Calculated properties

WC predicts that neutral interstitial cesium in Cs₂AgAs in #63 (32-atom cell) has a theoretical widest gap in the density of states around E_F of 0.864 eV and a theoretical E_gap (HOMO-LUMO) of 0.000 eV.

DSH predicts that Ga substituting for Pb (site 1 of 3) in SrPb3Ti4O12 in Amm2 (1 in 6) (remark: doubtful) has a theoretical widest gap in the density of states around E_F of 2.092 eV.

DFT-HSE06 predicts that a neutral oxygen-site vacancy (site 2 of 3) in BaSrSiO₄ in #11 (56-atom cell) has a theoretical widest gap in the density of states around E_F of 3.937 eV and a theoretical E_gap (HOMO-LUMO) of 3.937 eV.

DFT (LDA) gives a neutral gallium-on-aluminum antisite defect in Ga₃AlSe₂S₂ in #156 (32-atom cell) a theoretical widest gap in the density of states around E_F of 1.065 eV and a theoretical E_gap (HOMO-LUMO) of 1.065 eV.

r2SCAN+D3(BJ)-ATM+SOC predicts that In substituting for Cu in chalcopyrite CuAlSe2 in I-42d (1 in 10) has a theoretical widest gap in the density of states around E_F of 0.806 eV and a theoretical E_gap (HOMO-LUMO) of 0.806 eV. Measurements on undoped CuAlSe2 (chalcopyrite, I-42d) find a band gap of 2.65 eV (110 K).

DFT-PBEsol gives Bi substituting for Pt in Ca7CuPt2O12 in C2 (1 in 4) a theoretical widest gap in the density of states around E_F of 1.013 eV and a theoretical E_gap (HOMO-LUMO) of 0.432 eV.

HISS predicts that delafossite copper(I) aluminate in #166 has a theoretical widest gap in the density of states around E_F of 4.425 eV and a theoretical E_gap (HOMO-LUMO) of 4.425 eV.

DFT-PBEsol gives neutral interstitial sulfur in ordered CdS₀.₆Se₀.₄ in #5 (30-atom cell) a theoretical widest gap in the density of states around E_F of 0.562 eV and a theoretical E_gap (HOMO-LUMO) of 0.562 eV.

r2SCAN+rVV10 predicts that Mg₃In₂O₆ in #160 has a theoretical widest gap in the density of states around E_F of 1.920 eV and a theoretical E_gap (HOMO-LUMO) of 1.920 eV.

r2SCAN+rVV10 predicts that In₄GaAlN₆ in #146 has a theoretical widest gap in the density of states around E_F of 0.773 eV and a theoretical E_gap (HOMO-LUMO) of 0.773 eV.

mBEEF gives aluminum-site scandium in chalcopyrite silver aluminum disulfide in #122 (10% Sc) a theoretical widest gap in the density of states around E_F of 2.766 eV and a theoretical E_gap (HOMO-LUMO) of 2.766 eV. In the lab, undoped AgAlS2 (chalcopyrite, I-42d) shows a band gap of 3.13 eV.

DD-r2SCANH predicts that a neutral niobium-on-barium antisite defect in Ba₂LaNbO₆ in #148 (30-atom cell) has a theoretical widest gap in the density of states around E_F of 2.713 eV, a theoretical E_gap (HOMO-LUMO) of 0.000 eV, a net magnetic moment of the simulation cell (spin only) of 1 μB and a largest local spin magnetic moment μ_spin of 0.694 μB.

r2SCANh predicts that Cu₂As₂ClF₉ in #1 (middle pair) (remark: not the ground state; doubtful) has a theoretical widest gap in the density of states around E_F of 2.678 eV.

DFT-PBEsol predicts that As substituting for Se (site 1 of 2) in a sheet of In2SSe2 (1 in 8) (remark: doubtful) has a theoretical widest gap in the density of states around E_F of 0.779 eV.

rMS-RPBEl predicts that oxygen-site hydrogen (1-fold site) in silver orthoarsenate in #161 (1 in 16) has a theoretical widest gap in the density of states around E_F of 0.376 eV and a theoretical E_gap (HOMO-LUMO) of 0.000 eV. In experiments on undoped Ag3AsO4 (P-43n), the band gap is 1.55 eV (powder, diffuse reflectance).

DD-PBE0 gives Si substituting for N (next to 1 Mg and 3 Sc) in MgSc6SnN8 in P-42m (1 in 16) (remark: doubtful) a theoretical widest gap in the density of states around E_F of 1.075 eV.